DFT results

HSE run on TiZrLi₄Si₂O₁₀ (P4mm), ε_biax = -2.4% in the (001) plane finished: computed energy gap = 5.31 eV
PET-OMat-S (machine-learned potential) run on Cu₂NiNb (F4̄3m) finished: bulk modulus K = 170 GPa
MACE-MPA-0 (machine-learned potential) run on AgLiO (P4/mmm) finished: G_VRH = 42.82 GPa, polycrystalline Young's modulus (Hill) = 108.6 GPa, largest normal-mode wavenumber at the simulation cell's Brillouin-zone center = 513.3 1/cm, ν_VRH = 0.268, longitudinal wave velocity of the polycrystalline aggregate = 4.799 km/s, S-wave velocity of the polycrystalline material = 2.702 km/s
GGA-PBE run on β-Si₃N₄ (P6₃/m), initialized in the P63 phase finished: lowest q = 0 optical phonon frequency ν_opt (minus sign if imaginary) = 176.4 1/cm, average ε_∞ = 4.272 [observed: electronic permittivity 4]